* GeSi2O6 (C222), +1% strain applied along the [001] axis: DFT (PBEsol) volume 14.7 Å³ per atom
* Re7Mo3 (P3m1), 2.5 GPa: SevenNet-l3i5 (machine-learned potential) volume 15.4 Å³ per atom
* Ru2SrAs2 (I4/mmm), -3% strain applied along the [100] axis: DFT (r2SCAN) volume 19.8 Å³ per atom
* NiCoMn2P2 (Pmn21), ε_biax = +1.5% in the (001) plane: DFT (PBEsol) volume 11.1 Å³ per atom
* PdCo (P4/mmm): MACE-MPA-0 (machine-learned potential) volume 13.4 Å³ per atom
* ordered Sn0.125Si0.875 (P3m1), ε_biax = +1% in the (0001) plane: PET-MAD-S 1.6 (machine-learned potential) volume 22.2 Å³ per atom
* Bi4AsTe4Cl (C2/m), ε_biax = -2% in the (100) plane: PBE+D3(BJ) volume 30.7 Å³ per atom
* trigonal Se (P3221): PBE+D3(BJ) volume 24.4 Å³ per atom [measured: volume 27.26 Å³/atom (diffraction)]
* SrSn2Sb2 (P-3m1): DFT (r2SCAN) volume 34.0 Å³ per atom
* Ge2Sb2Se2Te3 (Cm), ε_biax = +1.5% in the (100) plane: DFT (PBEsol) volume 28.7 Å³ per atom
* cubic VO: DFT-LDA (remark: not the ground state; doubtful) volume 8.6 Å³ per atom [measured: volume 8.74 Å³/atom (diffraction)]
* Cd4Mg2Se3Te3 (P3m1): DFT (PBEsol) volume 30.7 Å³ per atom
* Ga2TeSe (R3m), -0.5% biaxial strain in the (0001) plane: MACE-MPA-0+D3(BJ) (machine-learned potential) volume 26.8 Å³ per atom
* ordered In0.4Ga0.6Sb (R3m): AM05 volume 31.2 Å³ per atom
* CsGaS2-mC16 (C2/c), +0.5% uniaxial strain along [010]: DFT (PBE) volume 33.2 Å³ per atom [measured: unstrained CsGaS2 (C2/c): volume 30.83 Å³/atom (diffraction)]
* CdPtH6 (R-3): DFT (PBEsol) volume 8.9 Å³ per atom